{"formula": "tetragonal ZnHfN2", "sg": "I-42d", "xc": "DD-r²SCANH", "calculated smallest valence-to-conduction band gap at the same k-point [eV]": 4.096}
{"formula": "AgGaGeSe4", "sg": "I-4", "case": "+2.4% uniaxial strain along [100], other dimensions held", "xc": "evGW0@r²SCAN", "calculated smallest valence-to-conduction band gap at the same k-point [eV]": 2.375, "observed": "unstrained Ag0.5Ga0.5Ge0.5Se2 (alloy, I-42d): band gap = 1.85 eV (optical absorption)"}
{"formula": "orthorhombic SrScAgS3", "sg": "Cmcm", "xc": "r²SCANh", "calculated smallest valence-to-conduction band gap at the same k-point [eV]": 2.448}
{"formula": "Mg4SSe3", "sg": "Pm-3m", "case": "at 12 GPa", "xc": "HSE06", "calculated smallest valence-to-conduction band gap at the same k-point [eV]": 3.063}
{"formula": "trigonal MgZn3Te4", "sg": "P3m1", "xc": "HSE06", "calculated smallest valence-to-conduction band gap at the same k-point [eV]": 2.229, "observed": "MgZn3Te4 (alloy, F-43m): band gap = 2.4 eV (UV-vis-NIR transmittance)"}
{"formula": "wurtzite CdS", "sg": "P6_3mc", "case": "uniaxially strained by -2% along [0001]", "xc": "PBEsol", "calculated smallest valence-to-conduction band gap at the same k-point [eV]": 1.125, "observed": "unstrained CdS (greenockite, P63mc): band gap = 2.4 eV"}
{"formula": "Lu2Hf2O7", "sg": "C2/m", "xc": "HSE06", "calculated smallest valence-to-conduction band gap at the same k-point [eV]": 5.992}
{"formula": "orthorhombic In2Ga2As3Sb", "sg": "Amm2", "case": "in the unit cell of In2Ga2P3Sb", "xc": "MN15-L", "calculated smallest valence-to-conduction band gap at the same k-point [eV]": 0.254}
{"formula": "InGa4BAs6", "sg": "P3m1", "xc": "r²SCAN0", "calculated smallest valence-to-conduction band gap at the same k-point [eV]": 0.996}
{"formula": "trigonal Zr2SnS2Se4", "sg": "P3m1", "case": "in the unit cell of Zr2TiS2Se4", "xc": "HSE06+D3(BJ)", "calculated smallest valence-to-conduction band gap at the same k-point [eV]": 1.483}
{"formula": "tetragonal Zr3Pd4Sb4", "sg": "I-42m", "xc": "DD-r²SCANH", "calculated smallest valence-to-conduction band gap at the same k-point [eV]": 1.367}
{"formula": "tetragonal K2AgSbO4", "sg": "I-4", "case": "biaxial ε_∥ = -2%, (001) plane", "xc": "vdW-DF3-opt2", "calculated smallest valence-to-conduction band gap at the same k-point [eV]": 0.690}
{"formula": "orthorhombic Li3NbSe2Te2", "sg": "Cmm2", "xc": "optB88-vdW", "calculated smallest valence-to-conduction band gap at the same k-point [eV]": 2.009}
{"formula": "tetragonal Ga3PAs2", "sg": "I-4m2", "case": "biaxial ε_∥ = +1.2%, (001) plane", "xc": "LMBJ", "calculated smallest valence-to-conduction band gap at the same k-point [eV]": 1.763}
{"formula": "rock-salt AlN", "case": "biaxial ε_∥ = -3%, (110) plane", "xc": "r2SCAN", "calculated smallest valence-to-conduction band gap at the same k-point [eV]": 7.008, "observed": "AlN (F-43m): smallest direct gap = 5.93 eV (film, spectroscopic ellipsometry)"}
{"formula": "wolframite InTaO4", "sg": "P2/c", "case": "-1% biaxial strain in the (001) plane", "xc": "HSE06", "calculated smallest valence-to-conduction band gap at the same k-point [eV]": 5.562, "ΔE vs. the undeformed cell [meV/atom]": 2.365, "mean in-plane normal stress in the tension-positive convention [GPa]": -3.183}